| formula | symmetry | case | measured | method | remark | result |
|---|---|---|---|---|---|---|
| ordered AlAs0.5Sb0.5 | No. 156 | (0001)-plane biaxial strain: -3%, cell clamped out of plane | - | HSE06@PBE | - | computed smallest direct gap 1.282 eV |
| LiMgSb | No. 129 | - | - | optB88-vdW | - | density of states within about 0.2 eV of the Fermi level 0.182 states/eV per atom; shear modulus (Hill average) 26.27 GPa; Young's modulus (Hill average) 64.46 GPa; elastic constant C11 78.55 GPa; elastic constant C12 24.79 GPa; elastic constant C13 20.90 GPa |
| WMoGeSi3 | Pm | - | - | PET-MAD-S 1.6 (machine-learned potential) | - | lowest optical phonon at the zone centre (negative if imaginary) 133.2 cm⁻¹ |
| Cd4HgS5 | Cm | - | - | vdW-DF-C09 | - | energy of formation -0.73 eV per atom |
| MnCo4Ni3 | P-4m2 | +2% uniaxial strain along [001], other dimensions held | - | PBEsol | - | mean distance to the nearest neighbour 2.448 Å; shortest distance from Co to its first shell of neighbours 2.425 Å; longest distance from Co to its first shell of neighbours 2.546 Å |
| W3S4Se2 | - | free-standing 2D crystal | - | HSE06@PBE | doubtful | ionization potential 5.45 eV |
| Cr3Si | Pm-3n | - | volume = 11.81 Å³/atom (diffraction) | PET-OMat-S (machine-learned potential) | - | volume 11.5 Å³ per atom |
| gallium monoselenide | - | free-standing 2D crystal, +4% in-plane biaxial strain | - | r²SCAN | - | computed band gap 1.54 eV |
| ordered Sn0.25Si0.75C | No. 215 | -1.2% [111] uniaxial strain | - | GFN1-xTB (tight binding) | - | computed smallest direct gap 2.038 eV |
| ordered KBr0.5I0.5 | No. 123 | - | - | PET-MAD-S 1.6+D3(BJ) (machine-learned potential) | - | energy of formation -2.00 eV per atom |
| tetragonal lead(II) titanate | - | at a pressure of 4 GPa | - | r²SCAN | - | computed smallest direct gap 2.278 eV |
| ordered PbHf0.5Ti0.5O3 | No. 87 | uniaxial ε_[100] = +3%, ε⊥ = 0 | - | PBE | - | computed smallest direct gap 2.341 eV |
| C54 TiSi2 | Fddd | +0.5% biaxial strain in the (001) plane | unstrained TiSi2 (Fddd): volume = 14.14 Å³/atom (diffraction) | PBE | - | volume 14.3 Å³ per atom |
| ordered GaP0.5Sb0.5 | No. 160 | - | - | PBEsol | - | density 5.020 g/cm³; mean distance to the nearest neighbour 2.431 Å; lattice constant a 4.082 Å; lattice constant c 20.09 Å; mean distance from the P site to its 4 nearest neighbours 2.430 Å |
| Ca2ScMnBi4 | No. 115 | - | - | RPBE | - | density of states within about 0.2 eV of the Fermi level 0.619 states/eV per atom; spin polarisation near the Fermi level -59.09 %; largest spin moment on one atom 4.216 μB |
| WMo3S6Se2 | Cm | at 1.5 GPa | - | TASK | - | mean electron mass 0.62 electron masses |